Formula	Space group	System	Method	Remark	Result	experiment
NaP2BiSe6	P21	+0.5% biaxial strain in the (001) plane	revPBE+D3(BJ)	-	mean electron mass 1.11 electron masses	-
SnGeO4	P2/c, No. 13	under biaxial strain of +1% in the (001) plane	HSE06@PBE	-	theoretical band gap 2.72 eV	-
rhombohedral Al4C3	-	-	revPBE	-	mean electron mass 0.34 electron masses	-
Na2NiO2	Immm, No. 71	-	PET-MAD-S 1.6 (machine-learned potential)	without LO-TO splitting	top optical phonon 621 cm⁻¹	-
Cr2SiO4	Fddd, No. 70	+3% strain applied along the [001] axis	DFT-LDA	-	net moment 0.00 μB per atom	-
WMoTe4	-	ultrathin sheet	HSE06 hybrid DFT	-	theoretical band gap 1.73 eV	-
Be2BiCl	P3m1, No. 156	-	RPBE+D3	doubtful	mean Fermi velocity 3.741 10⁵ m/s	-
Ir2Al9	P21/c, No. 14	uniaxial [001] strain of -3.6%, laterally clamped	PET-OMat-S (machine-learned potential)	-	energy relative to the unstrained cell 14.32 meV/atom; uniaxial stress, positive in tension -7.965 GPa	-
CaMgAsI	Pmm2, No. 25	-	DFT-LDA	-	mean electron mass 0.20 electron masses	-
BiSbSe2Te	-	ultrathin sheet, +2.25% equibiaxial in-plane strain	DFT (PBEsol)	-	mean distance to the nearest neighbour 2.906 Å; height between the outermost atoms 7.013 Å; shortest distance from Sb to its first shell of neighbours 2.822 Å; longest distance from Sb to its first shell of neighbours 3.149 Å	-
cubic RbPbI3	-	-	HSE06 hybrid DFT	-	theoretical band gap 1.99 eV	-
Nb	Im-3m	at 8 GPa	DFT (PBE)	-	volume 17.3 Å³ per atom	Nb (Im-3m) at ambient pressure: volume 18.07 Å³/atom (diffraction)
BaFe2P2O8	P-1, No. 2	+2.4% strain applied along the [010] axis	LDA+U	-	net moment 0.62 μB per atom	-
CdMg4S5	R3m, No. 160	-	DFT (PBEsol)	-	density 2.673 g/cm³; mean distance to the nearest neighbour 2.453 Å; lattice constant a 4.029 Å; lattice constant c 49.05 Å; mean distance from the Mg site to its 4 nearest neighbours 2.451 Å	-
NbSSe	-	ultrathin sheet, -0.5% equibiaxial in-plane strain	r2SCAN meta-GGA	doubtful	work function 5.75 eV	-
AlB2	P6/mmm, No. 191	under biaxial strain of +2.25% in the (10-10) plane	PET-OMAD-S (machine-learned potential)	-	volume 8.8 Å³ per atom	-